Calculated properties

Crystal & Space group & Case & Method & Remark & Result & lab value \\
\hline
tetragonal SnGe6Si & I-4 & +2% biaxial strain parallel to (001) & DFT-r2SCAN & - & unit cell dimension a 5.869 Å; length of lattice vector c 11.33 Å; ρ 4.958 g/cc; mean nearest-neighbour distance 2.481 Å; shortest center-to-vertex distance in the Ge coordination polyhedron 2.448 Å; longest Ge–X distance (X = first-shell neighbor) 2.632 Å & - \\
Cd3BeS2Se2 & R3m & - & DFT-PBEsol & doubtful & static ε_r 10.2 & - \\
Sc3GeSe2 & Immm & -1.5% uniaxial strain along [100] & DFT-r2SCAN & - & longest Se–X distance (X = first-shell neighbor) 2.794 Å; mean transverse normal strain 0.370 % & - \\
tetragonal Hg2OTe & I-42d & - & DFT-PBEsol & - & volume per atom 24.4 A^3/atom & - \\
monoclinic La2YFe3Si6 & C2/m & +2.25% shear, axes [100] and [010] & DFT-PBEsol & - & density of states within about 0.4 eV of the Fermi energy 0.737 states/eV per atom; energy relative to the unstrained structure 1.891 meV atom⁻¹; τ 1.562 GPa & - \\
GaAlN2 & R-3m & +0.8% uniaxial strain along [11-20] & PET-OMat-S (machine-learned potential) & - & energy relative to the unstrained structure 0.718 meV atom⁻¹; uniaxial stress (tension positive) 3.109 GPa & - \\
zinc-blende CdSe & F-43m & +2% uniaxial strain along [110] & WC & - & volume per atom 28.2 A^3/atom & unstrained CdSe (P63mc): volume = 28.05 Å³/atom (diffraction) \\
pyrite-type plumbic oxide & - & +3% shear, axes [110] and [001] & DFT-r2SCAN & - & calculated energy band gap 0.00 eV & unstrained PbO2 (β, P42/mnm): optical gap = 1.7 eV \\
rhombohedral Hg5S4Se & R3m & - & Stillinger-Weber (force field) & without LO-TO splitting & highest phonon wavenumber at q = 0 (without LO–TO splitting) 346 cm^-1 & - \\
Cd4HgS3Te2 & R3m & +4.5% shear strain between [11-20] and [1-100] & DFT-r2SCAN & without LO-TO splitting & highest phonon wavenumber at q = 0 (without LO–TO splitting) 284 cm^-1 & - \\
Fr2MoOI5 & I4mm & - & PBEsol+U & not the ground state & maximum spin magnetic moment on a single atom 1.008 μ_B & - \\
FeGa2S4 & C2/m & - & DFT-HSE06 & doubtful: it includes the strain energy of another functional's geometry & enthalpy of formation -0.66 eV/atom & - \\
ScGeTe3 & P-31m & - & r²SCAN+D3(BJ) & - & enthalpy of formation -0.78 eV/atom & - \\
Nb2Ag & Fmmm & - & DFT-PBEsol & - & bulk modulus B_0 163 GPa & - \\
Ag3PS4 & I-42m & - & r²SCAN+D4+SOC & - & electron effective mass m* 0.23 m0 & - \\
L12 TiCo3 & - & -1.2% biaxial strain parallel to (110) & MEAM (force field) & - & wavenumber of the lowest-lying optical phonon at the Brillouin zone centre (negative if imaginary) 174.5 cm^-1 & - \\
tetragonal TiPtPd2 & P4/mmm & - & DFT (LDA) & - & enthalpy of formation -0.77 eV/atom & - \\
tetragonal TiAu4 & I4/mmm & - & DFT-r2SCAN & doubtful: it relaxed to a cell whose proportions differ from the given one's by over 8% & bulk modulus B_0 130 GPa & - \\
AgAlSnS4 & I-4 & - & r²SCAN+SOC & - & volume per atom 24.2 A^3/atom & - \\
tetragonal ScZn2In & P4/mmm & - & DFT-PBEsol & - & direction-averaged ρλ 9.145 10⁻¹⁶ Ω m²; resistivity–mean free path product in the basal plane 9.853 10⁻¹⁶ Ω m²; c-axis resistivity–mean free path product 7.997 10⁻¹⁶ Ω m²; ν_H 0.263; longitudinal sound velocity v_l (polycrystalline) 4.592 km s⁻¹; transverse acoustic velocity v_T in polycrystalline form 2.605 km s⁻¹ & - \\
tetragonal Rb2MgSiS4 & I-42m & - & DFT-r2SCAN & - & volume per atom 25.5 A^3/atom & - \\
monoclinic Ga4Al2As5P & Cm & - & optPBE-vdW & - & volume per atom 23.4 A^3/atom & - \\
trigonal KLaHgBr6 & P312 & external pressure of 1 GPa & DFT-HSE06 & - & calculated energy band gap 3.32 eV & - \\
Mn2OSe & I-42d & - & PBEsol+DMFT & not the ground state & largest screened d-shell local moment in the paramagnetic phase 4.817 μ_B; largest instantaneous d-shell moment m_inst 4.836 μ_B & - \\
cubic HgNi & Pm-3m & fixed AuNi cell & DFT-PBEsol & - & total magnetic moment per atom 0.00 μ_B/atom & - \\
c-trizirconium tetranitride & I-43d & -1% biaxial strain parallel to (001) & PET-OMat-S (machine-learned potential) & - & volume per atom 11.0 A^3/atom & unstrained Zr3N4 (I-43d): volume = 10.94 Å³/atom (diffraction) \\
orthorhombic W2Ru3Ag3 & Amm2 & - & DFT-PBEsol & - & wavenumber of the lowest-lying optical phonon at the Brillouin zone centre (negative if imaginary) 83.39 cm^-1; total EPC strength λ 0.389; mean free path of electrons at 300 K 4.073 nm & - \\
tetragonal Sr2SSe & P4/mmm & - & DFT-PBEsol & without LO-TO splitting & highest phonon wavenumber at q = 0 (without LO–TO splitting) 180 cm^-1 & - \\
rhombohedral AgAlTe2 (silver aluminum ditelluride) & R-3m & - & DFT-PBEsol & - & wavenumber of the lowest-lying optical phonon at the Brillouin zone centre (negative if imaginary) 40.47 cm^-1 & - \\
Co6In2CN & Fm-3m & - & DFT-PBEsol & - & density of states within about 0.4 eV of the Fermi energy 0.866 states/eV per atom; spin polarization near E_F -18.47 %; G_VRH 105.0 GPa; polycrystalline Young's modulus (Hill) 273.1 GPa; maximum zone-centre phonon frequency ω_max of the modelled cell 684.1 cm^-1; maximum spin magnetic moment on a single atom 0.717 μ_B & - \\
tetragonal TiCrN2 & P4/mmm & - & DFT-HSE06 & - & volume per atom 9.1 A^3/atom & - \\
orthorhombic BaYAgS2Se & Cmcm & - & DFT-HSE06 & - & calculated minimum direct band gap 2.508 eV & - \\